First-principles data

[DFT (r2SCAN)] Hf3ZnO (Cmcm, No. 63): formation energy = -1.23 eV per atom
[DFT (r2SCAN)] MnCoPtAl (F-43m, No. 216): formation energy = -0.74 eV per atom
[BEEF-vdW] Sc7Ge2Te2 (Imm2, No. 44) (remark: doubtful: it includes the strain energy of another functional's geometry): formation energy = -0.77 eV per atom
[DFT (LDA)] LaAgO (P4/nmm, No. 129) (remark: doubtful: it includes the strain energy of another functional's geometry): formation energy = -2.12 eV per atom
[DFT (PBEsol)] Zr8C3N2 (C2/m, No. 12): formation energy = -1.12 eV per atom
[DFT (r2SCAN)] Mn2Pd6Ag (C2/m, No. 12) (remark: not the ground state): formation energy = -0.31 eV per atom
[DFT (PBEsol)] BaSrSn3O8 (Cm): formation energy = -2.20 eV per atom
[PBEsol+D3(BJ)] ordered Ba0.5Sr0.5Te (R3m, No. 160) (remark: doubtful: it includes the strain energy of another functional's geometry): formation energy = -1.81 eV per atom
[MACE-MPA-0 (machine-learned potential)] In6Ga2As4Sb3P (Fmm2, No. 42): formation energy = -0.19 eV per atom
[DFT (r2SCAN)] Ag5AuGe2 (Amm2, No. 38) (remark: doubtful: it includes the strain energy of another functional's geometry): formation energy = 0.13 eV per atom
[DFT (PBEsol)] CuAgSiSSe2 (P2_1, No. 4): formation energy = -0.30 eV per atom
[DFT (PBEsol)] MgCd3S2Se2 (R3m): formation energy = -0.78 eV per atom
[hybrid DFT (HSE06)] CaRuCoAs2 (I-4m2, No. 119) (remark: doubtful: it includes the strain energy of another functional's geometry): formation energy = -0.60 eV per atom
[DFT (LDA)] YTaN2O (Pmc2_1, No. 26) (remark: doubtful: it includes the strain energy of another functional's geometry): formation energy = -2.31 eV per atom
[mBEEF] HfSi3Ge3C7 (Cm, No. 8) (remark: doubtful: it includes the strain energy of another functional's geometry): formation energy = 0.02 eV per atom
[DFT (r2SCAN)] WMo4Ge10 (Fmmm): formation energy = -0.05 eV per atom
[DFT (PBEsol)] ScTaC2 (Pmmn, No. 59): formation energy = -0.74 eV per atom
[DFT (r2SCAN)] Mn4VFeGe2N2 (I422, No. 97) (remark: doubtful): formation energy = -0.33 eV per atom
[hybrid DFT (HSE06)] Mg2C (P-3m1, No. 164): formation energy = 0.57 eV per atom
[PET-OMAD-S (machine-learned potential)] Ba2SbSnP (P2_1/m, No. 11): formation energy = -0.80 eV per atom
[hybrid DFT (HSE06)] YAgSe2 (P2_12_12_1, No. 19): formation energy = -1.44 eV per atom
[DFT (r2SCAN)] RuNi2Al3 (P4/mmm): formation energy = -0.71 eV per atom
[DFT (PBEsol)] cubic Sr2NiMoO6: formation energy = -2.32 eV per atom; vs measured: Sr2NiMoO6 (I4/m): formation enthalpy = -2418 kJ/mol (powder, 298.15 K, drop solution calorimetry)
[BLYP] LaRuCoB2 (I-4m2, No. 119) (remark: doubtful: it includes the strain energy of another functional's geometry): formation energy = -0.48 eV per atom